DFT results

formula & symmetry & functional & average volume per atom [Å³ per atom] & experiment \\
\hline
TaSiAs & P4/nmm & r²SCAN & 16.1 & volume = 16.03 Å³/atom (diffraction) \\
copper iron oxide CuFeO$_3$ & R$\bar{3}$ & r²SCAN & 9.7 & - \\
molybdenum chromium aluminum boride MoCrAl$_2$B$_2$ & Amm2 & r²SCAN & 10.9 & - \\
nickel tantalum oxide Ni$_4$Ta$_2$O$_9$ & Pbcn & r²SCAN & 10.5 & - \\
L12 HfRh$_3$ & - & r²SCAN & 15.0 & volume = 14.96 Å³/atom (diffraction) \\
Zn2Ge2AsP3 & C2 & r²SCAN & 20.5 & - \\
Co23B6 & Fm-3m & r²SCAN & 9.6 & volume = 9.87 Å³/atom (diffraction) \\
barium phosphide Ba$_5$P$_4$ & Cmce & r²SCAN & 32.9 & Ba5P4 (Pnma): volume = 32.10 Å³/atom (diffraction) \\
anti-Ruddlesden-Popper Ba$_4$Sb$_2$O & - & r²SCAN+rVV10 & 35.9 & volume = 33.55 Å³/atom (diffraction) \\
dmitryivanovite (monocalcium aluminate) & - & r²SCAN & 12.5 & volume = 12.73 Å³/atom (diffraction) \\
yttrium copper germanide Y$_2$CuGe$_4$ & Amm2 & r²SCAN & 19.7 & - \\
calcium platinum oxide CaPtO$_3$ & Cmcm & r²SCAN & 11.4 & volume = 11.40 Å³/atom (diffraction) \\